Calculated properties

Formula	Symmetry	Case	experiment	Method	Remark	Result
Ba2ZrPbO6	P4/mmm	at 8 GPa	-	PET-OMAD-S (machine-learned potential)	-	volume per atom 14.4 A^3/atom
Mn2NiAuSb2	R3m	-	-	DFT-PBEsol	-	formation energy per atom -0.02 eV atom⁻¹
cesium bismuth fluoride CsBiF6	R-3	+1.8% shear strain between [1-100] and [0001]	-	PBEsol+D3	doubtful: the differences between the cells may be largely numerical noise or rounding	electron effective mass 1.17 m0
rock-salt ZrC	Fm-3m	-	volume = 12.98 Å³/atom (298 K, diffraction)	optB86b-vdW	-	volume per atom 12.9 A^3/atom
Cd2SeTe	R-3m	+3% shear strain between [1-100] and [0001]	-	PW91	-	theoretical Eg 0.00 eV
PbSi4C5	R3m	+2.4% biaxial strain in the (0001) plane, other dimensions held	-	DFT-PBE	-	theoretical direct band gap 1.216 eV
lithium silver chloride Li2AgCl3	Immm	-	-	PW91	doubtful: it includes the strain energy of another functional's geometry	formation energy per atom -1.39 eV atom⁻¹
tungsten sulfide WS2	P63/mmc	+4.5% biaxial strain in the (0001) plane	unstrained WS2 (3R, R3m): electronic permittivity = 6.8 (along c, 77 K, derived from reflectance at 0.83 um, liquid-nitrogen temperature)	PBE+D3(BJ)	-	lowest zone-center optical phonon frequency (negative if imaginary) 24.71 cm-1; ε∞ (isotropic average) 12.39
strontium titanium ruthenium oxide Sr2TiRuO6	P4/mmm	-	-	MACE-MPA-0 (machine-learned potential)	-	formation energy per atom -2.61 eV atom⁻¹
aluminum niobium oxide AlNbO4	P-4m2	-	-	LAK	-	volume per atom 10.2 A^3/atom
4H-SiC	-	started as P63mc (form 1)	-	DFT (LDA)	-	ΔE (vs. P3m1 phase) -548.9 meV/atom
β-HgS	-	on the lattice of CdS	unstrained HgS (cinnabar, P3121): longitudinal speed of sound = 2.4 km/s, transverse speed of sound = 1.27 km/s; unstrained HgS (phase not stated): Debye temperature = 152 K (calorimetric, extrapolated to 0 K)	DFT-PBE	-	polycrystalline longitudinal sound velocity 3.284 km/s; speed of sound (shear waves, polycrystal) 1.333 km/s; Debye temperature ΘD from the average sound velocity 151.9 K